First-principles data

- La2PtAlGe2 (Imm2): DFT-PBE (remark: without LO-TO splitting) highest zone-center phonon frequency 334 cm⁻¹
- WSiC2 (P6_3mc, #186), -2% biaxial strain in the (0001) plane: DFT-PBE (remark: without LO-TO splitting) highest zone-center phonon frequency 816 cm⁻¹
- Pb2SnRuO6 (P4/mmm): SevenNet-l3i5 (machine-learned potential) (remark: without LO-TO splitting) highest zone-center phonon frequency 711 cm⁻¹
- CaAuAs (P6_3/mmc, #194): DFT-PBEsol (remark: without LO-TO splitting) highest zone-center phonon frequency 220 cm⁻¹
- LiCaGaAs2 (P3m1, #156): SevenNet-l3i5+D3(BJ) (machine-learned potential) (remark: without LO-TO splitting) highest zone-center phonon frequency 362 cm⁻¹
- CoNi2Pd2 (R3m, #160): EAM (force field) (remark: without LO-TO splitting) highest zone-center phonon frequency 273 cm⁻¹
- hexagonal close-packed Os, +2% biaxial strain in the (11-20) plane: DFT-PBE (remark: without LO-TO splitting) highest zone-center phonon frequency 184 cm⁻¹
- A15 Ta3Si (Pm-3n, #223): PET-OMat-S (machine-learned potential) (remark: without LO-TO splitting) highest zone-center phonon frequency 248 cm⁻¹
- tetragonal GeO2: DFT-PBE (remark: without LO-TO splitting) highest zone-center phonon frequency 786 cm⁻¹ [expt.: highest zone-centre phonon = 873 cm⁻¹ (rutile-type, 300 K, micro-Raman spectroscopy)]
- MgSnCSe (R3m, #160), -2.4% uniaxial strain along [11-20]: DFT-PBEsol (remark: without LO-TO splitting) highest zone-center phonon frequency 636 cm⁻¹
- AgCuBr2 (P-4m2, #115): PBE+D3(BJ) (remark: without LO-TO splitting) highest zone-center phonon frequency 156 cm⁻¹
- wurtzite AlN: DFT (LDA) (remark: without LO-TO splitting) highest zone-center phonon frequency 730 cm⁻¹ [expt.: AlN (F-43m): highest zone-centre phonon = 646 cm⁻¹ (film, infrared spectroscopic ellipsometry)]
- β-CuCl, -2% uniaxial strain along [1-100]: DFT-PBE (remark: without LO-TO splitting) highest zone-center phonon frequency 250 cm⁻¹ [expt.: unstrained CuCl (F-43m): highest zone-centre phonon = 173 cm⁻¹ (single crystal, 80 K, Raman)]
- Ca2ZrPbO6 (Fm-3m, #225): MACE-MPA-0 (machine-learned potential) (remark: without LO-TO splitting) highest zone-center phonon frequency 795 cm⁻¹
- GaAl2P3 (P3m1, #156): SevenNet-0+D3(BJ) (machine-learned potential) (remark: without LO-TO splitting) highest zone-center phonon frequency 414 cm⁻¹
- InBAs2 (P-4m2, #115), +1.5% biaxial strain in the (001) plane: PET-OMAD-S (machine-learned potential) (remark: without LO-TO splitting) highest zone-center phonon frequency 557 cm⁻¹
- CeMg (Pm-3m, #221), +1.6% uniaxial strain along [001]: DFT-PBEsol (remark: without LO-TO splitting) highest zone-center phonon frequency 226 cm⁻¹
- WTeS6 (R-3): PET-OMAD-S (machine-learned potential) (remark: without LO-TO splitting) highest zone-center phonon frequency 403 cm⁻¹
- cubic InP (F-43m, #216): rev-vdW-DF2 (remark: without LO-TO splitting) highest zone-center phonon frequency 289 cm⁻¹ [expt.: highest zone-centre phonon = 306.9 cm⁻¹ (zinc blende (B3), confocal micro-Raman)]
- MgZnO2 (P3m1, #156), +3% shear strain between [1-100] and [11-20]: DFT-PBE (remark: without LO-TO splitting) highest zone-center phonon frequency 513 cm⁻¹
- MnFe2Ni9 (P4/mmm, #123): MEAM (force field) (remark: without LO-TO splitting) highest zone-center phonon frequency 308 cm⁻¹
- CaCd2ZnO4 (P3m1): MACE-MPA-0 (machine-learned potential) (remark: without LO-TO splitting) highest zone-center phonon frequency 499 cm⁻¹
- HgCd2S2Se (P3m1, #156): DFT-PBE (remark: without LO-TO splitting) highest zone-center phonon frequency 266 cm⁻¹
- Ag2Ge2O3 (R-3m, #166), at 4.5 GPa: PET-OMAD-S (machine-learned potential) (remark: without LO-TO splitting) highest zone-center phonon frequency 701 cm⁻¹